Computed values

Calculations on ordered Hg0.5Cd0.5S [Cm, no. 8] with HSE06 hybrid DFT yield a mean interatomic distance between cadmium and its 4 nearest neighbouring atoms of 2.552 Å.

Calculations on alpha-FeSi2 with DFT-LDA yield a density of states N(E) averaged over approximately EF ± 0.4 eV of 0.401 states/eV per atom.

With Stillinger-Weber (force field), we obtain for wurtzite CdSe [P63mc] a Hill shear modulus of 31.29 GPa, a modulus of elasticity (Hill average) of 78.57 GPa, an elastic modulus C11 of 97.10 GPa, an elastic modulus C12 of 33.84 GPa, an elastic modulus C13 of 29.65 GPa and an elastic modulus C33 of 101.3 GPa. Measurements on it find a shear modulus of 15.3 GPa, a Young's modulus of 50 GPa, a C11 of 74.9 GPa (wurtzite, single crystal, 298 K, adiabatic), a C12 of 45.2 GPa (hexagonal, point group 6mm, single crystal), a C13 of 39.3 GPa (at room temperature, on a single crystal) and a C33 of 84.3 GPa.

Calculations on MnAsTe2 [R-3m, no. 166] ((1,1) superlattice) with RPA@PBEsol (remark: doubtful: it includes the strain energy of another functional's geometry) yield an E_f of 0.01 eV atom⁻¹.